Computed values

BaCaPd2Al4 (space group Amm2) by HSE06 hybrid DFT -> Debye temperature from elastic wave velocities 313.0 K
AlInSc2N4 (space group No. 166), uniaxial strain ε = -1% along [0001] by r2SCAN meta-GGA -> theoretical E_gap 1.77 eV
AlScYN3 (space group No. 156), uniaxial strain ε = +0.8% along [1-100] by PET-OMAD-S (machine-learned potential) -> strain energy Es 0.586 meV/atom, uniaxial stress (tension positive) 2.103 GPa
Al2GaScN4 (space group No. 156) by r2SCAN meta-GGA -> enthalpy of formation -1.38 eV/atom
BiTiS2 (space group No. 187), shear strain of +3.6% between the [11-20] and [0001] directions by SCAN -> mean density of states in a window of roughly ±0.2 eV centred on EF 0.275 states/eV per atom, spin polarization near the Fermi level 8.80 %, largest single-site spin moment (m_max) 0.698 Bohr magnetons
B3P2Sb (space group No. 115) by DFT (PBEsol) (remark: without LO-TO splitting) -> ω_max(Γ) 746 cm^-1
Cd2Ge2P3Sb (space group No. 5) by DFT (PBEsol) (remark: doubtful: the gap is so narrow that the bands may be inverted) -> electron effective mass m* 0.04 m_0
HgSnS2 (space group No. 156), uniaxial strain ε = +1% along [11-20] by HSE06 hybrid DFT -> cell volume per atom 30.7 Å³ per atom
CuLaOTe (space group No. 129), with the lattice vectors of AcCuOTe by r2SCAN meta-GGA -> theoretical lowest direct band-gap energy E_dir 1.503 eV [expt.: unstrained CuLaOTe (P4/nmm): band gap = 2.31 eV (293 K, optical absorption edge)]
ZnAuPd (space group No. 107), ε_biax = +0.75% in the (001) plane by r2SCAN meta-GGA -> cell volume per atom 15.2 Å³ per atom
Pb2Fe2OS2F2 (space group I4/mmm), -3% biaxial strain in the (001) plane by PBEsol+SOC -> mean density of states in a window of roughly ±0.2 eV centred on EF 0.501 states/eV per atom, largest single-site spin moment (m_max) 3.121 Bohr magnetons, maximum absolute local orbital moment 0.048 Bohr magnetons
Ru2Ni (space group P-3m1) by r2SCAN meta-GGA -> cell volume per atom 12.7 Å³ per atom
AlTlPAs (space group No. 9) by DFT-LDA -> enthalpy of formation -0.19 eV/atom
In2AuAg3La2Mg2 (space group No. 5) by r2SCAN meta-GGA (remark: doubtful) -> mean density of states in a window of roughly ±0.2 eV centred on EF 0.608 states/eV per atom
SnZnF6 (space group No. 148), biaxially strained by +3% in the (0001) plane, cell otherwise fixed by PET-OMat-S (machine-learned potential) -> strain energy Es 2.678 meV/atom, mean in-plane stress (negative in compression) 0.954 GPa
SrO2 (space group No. 71), uniaxial strain ε = -2% along [100] by HSE06 hybrid DFT -> cell volume per atom 15.2 Å³ per atom [expt.: unstrained SrO2 (I4/mmm): volume = 13.76 Å³/atom (diffraction)]
PtZrHf2 (space group No. 123) by HSE06 hybrid DFT -> theoretical E_gap 0.00 eV
TiHf2S6 (space group No. 12) by HSE12 -> theoretical lowest direct band-gap energy E_dir 1.657 eV
ZrHf3Si2 (space group No. 42) by PET-MAD-S 1.6 (machine-learned potential) -> cell volume per atom 18.8 Å³ per atom
CaSr3Br8 (space group No. 139), uniaxial strain ε = +1.5% along [001] by B1WC -> theoretical E_gap 5.04 eV
CuAu-ordered AlCuS2 by DFT (PBEsol) -> c33 116.8 GPa, c44 46.45 GPa, ν_VRH 0.332, polycrystalline longitudinal elastic wave velocity vl 6.231 km s⁻¹, transverse acoustic velocity vT in polycrystalline form 3.126 km s⁻¹, Debye temperature from elastic wave velocities 398.0 K
Zn2PtSr (space group No. 166) by PET-OMat-S (machine-learned potential) -> cell volume per atom 22.5 Å³ per atom
In2AlGaP2Sb2 (space group Cm) by PET-MAD-S 1.6 (machine-learned potential) -> lowest optical phonon frequency at Γ (imaginary shown as negative) 44.75 cm^-1
LaAg5Ba2Se5S (space group No. 8) by BEEF-vdW -> theoretical E_gap 1.27 eV